DFT results

crystal; space group; functional; theoretical band gap [eV]; experimental value
C11H11BrS3Si; P-1, triclinic; HSE06; 3.91; -
Bi2NiO6Y; R3, rhombohedral; HSE06; 1.12; -
Ag3TaBr2Cl6; C2/m; HSE06; 2.16; -
Al3Ga6Mg; P21/m, monoclinic; r2SCAN; 0.00; -
La3BiO4Cl4; Amm2; HSE06; 5.04; -
B4IrY; Pbam, orthorhombic; r2SCAN; 0.00; -
Li3LaAs2; P-3m1; HSE06; 0.87; -
LiMo3O8Y; P3m1, trigonal; HSE06; 1.54; -
Cl5FeGa; C2/c, monoclinic; HSE06; 4.00; -
SrY2Ru; P4/mmm; r2SCAN; 0.00; -
K3NaNp2O9; P-3m1; HSE06; 2.83; -
Br8La2Sn; C2/m, monoclinic; HSE06; 3.20; -
orthoferrite EuFeO3; -; HSE06; 2.35; EuFeO3 (Pnma): band gap = 2.5 eV (film, spectroscopic ellipsometry)
C10H12N4OS; P-1, triclinic; HSE06; 4.32; -
AuPtTi6; Pm-3, cubic; r2SCAN; 0.00; -
Mg2Rh2Ti; Cmmm, orthorhombic; r2SCAN; 0.00; -
BaCCl2N2Yb; Cm, monoclinic; HSE06; 2.77; -
Cs2Pd3S4; P63/mmc; HSE06; 2.36; -
F6SrTe; C2/m, monoclinic; HSE06; 4.93; -
EuPdSn; Pnma; HSE06; 0.00; -
Rb2NaGdF6; Fm-3m; HSE06; 8.35; -
weberite-type Ag2F7InNi; -; r2SCAN+U; 1.76; -
BrI2OV; C2/m, monoclinic; HSE06; 0.00; -
Cr2Ti3Sn(PO4)6; P1; HSE06; 1.56; -
Ni3PtS6Tl2; P-3m1, trigonal; HSE06; 1.57; -
B2BaCuO5; C2, monoclinic; HSE06; 3.88; -
Ba2Pt3; Cmce; r2SCAN; 0.00; -
CuFeSb4; P2/m, monoclinic; r2SCAN; 0.00; -
BrNOPu2; C2/m, monoclinic; HSE06; 1.56; -
BaCl6Zr; C2/c, monoclinic; HSE06; 4.67; -
Zn3AsICl2; Pm; HSE06; 2.28; -
ordered ZrGe0.75Si0.25; Pm, monoclinic; HSE06; 0.00; -